PET-OMAD-S (machine-learned potential) gives Sb substituting for Te in Sn3Se2Te (P-3m1) (1 in 4) a substitutional energy of 0.73 eV. PBEsol+D3(BJ) gives As substituting for Se in SbSeI (P21/c) (1 in 12) a calculated widest band gap in the vicinity of the Fermi level of 1.020 eV and a calculated HOMO-LUMO energy gap ΔEHL of 0.000 eV. In the lab, undoped SbSeI (Pnma) shows a band gap of 1.66 eV (indirect). PBE predicts that a ThCr2Si2-type BaFe2As2(101) slab (7.6-Å-thick slab) (remark: doubtful) has a mean distance to the closest neighbouring atom of 2.494 Å, a film thickness measured between the outermost atomic centers of 5.726 Å and a smallest interatomic separation of 2.256 Å. r²SCAN gives GeSi2C2Sn (Cm) an atomic volume of 15.2 Å³/atom. LDA predicts that a Cd2HgSTe2(010) slab (Imm2) (4.5-Å-thick slab) has an E_vac − E_VBM of 5.39 eV. LDA predicts that neutral Si on the Ge site (Si_Ge) in zinc-blende SiGe (32-atom supercell, Si-rich conditions) (remark: doubtful: it includes the strain energy of another functional's geometry) has a defect formation enthalpy ΔHf of 0.07 eV. LDA gives Zr2W2C3 (R3m) a DOS near EF (about ±0.4 eV) of 0.390 states/eV per atom. LDA gives a HfMoCN(11-20) slab (P3m1) (5.9-Å-thick slab) a work function Φ of 4.19 eV. PBE predicts that a HgTeWO6(100) slab (P-421m) (5.3-Å-thick slab) has a mean distance to the closest neighbouring atom of 1.852 Å, a film thickness measured between the outermost atomic centers of 5.816 Å and a smallest interatomic separation of 1.741 Å. PBEsol predicts that ScAl3C3 (P63/mmc) has a lattice parameter along the a axis of 3.345 Å and a c lattice constant of 16.64 Å. In experiments on ScAl3C3 (P63/mmc), a = 3.355, c = 16.776 Å (diffraction). PBE+D3(BJ) predicts that the (10-10) surface of wurtzite CdTe (P63mc) (4.0 Å film) has an E_vac − E_VBM of 5.28 eV. In experiments on CdTe (F-43m), the ionisation energy is 5.72 eV. r²SCAN gives Sc4In2AlGaN8 (Fmm2) (remark: doubtful) a directionally averaged hole effective mass (harmonic mean) of 0.604 m_e. HSE06@PBE predicts that CsRbH2 (R-3m) has a calculated lowest direct band-gap energy E_dir of 3.483 eV. PBEsol predicts that TaNbTe8 (P422) has a bulk elastic modulus of 39 GPa. PET-OMAD-S (machine-learned potential) predicts that La4P3N (Pm-3m) has a G_VRH of 29.12 GPa, an E_VRH of 78.54 GPa, a maximum phonon frequency at Γ (simulation cell) of 199.3 cm^-1, a Poisson's ratio νH in the Hill approximation of 0.348, an isotropic aggregate VP of 4.775 km s⁻¹ and a polycrystalline transverse sound velocity of 2.302 km s⁻¹. PBE predicts that Ag4Br3Cl (Pm-3m) has a theoretical density of 6.059 g/cm3, a mean distance to the closest neighbouring atom of 2.893 Å, a lattice parameter along the a axis of 5.785 Å, an average bond length from Cl to its 6 closest atoms of 2.893 Å and an average bond length from Br to its 6 closest atoms of 2.893 Å. MACE-MPA-0 (machine-learned potential) gives CoPtGeSi (Pmc21) (remark: without LO-TO splitting) an ω_max(Γ) of 362 cm^-1. LDA gives NaSnP (P63mc) a formation energy from the elements of -0.32 eV atom⁻¹. r²SCAN predicts that an ultrathin sheet of W5S6Se4 (Cm) (2 layers thick) has a calculated lowest direct band-gap energy E_dir of 1.774 eV. rev-vdW-DF2 gives the (100) surface of Hf5ZrN6 (C2/m) (6.8 Å film) (remark: doubtful) a work function Φ of 2.62 eV. LDA gives CrNbO4 (I-4m2) a DOS near EF (about ±0.4 eV) of 0.215 states/eV per atom, a spin polarization near the Fermi level of 78.30 % and a largest single-site spin moment (m_max) of 2.239 μ_B. PBE predicts that a sheet of Ga2SeS has a directionally averaged hole effective mass (harmonic mean) of 2.968 m_e. PBEsol gives MgHgZn3S5 (R3m) an effective mass of electrons of 0.15 m_e. PET-MAD-S 1.6 (machine-learned potential) gives As replacing Ge (As_Ge) (next to 1 Si and 3 Sn) in Sn2SiGe3 (P3m1) (site fraction 1/12) a substitutional energy of -0.05 eV.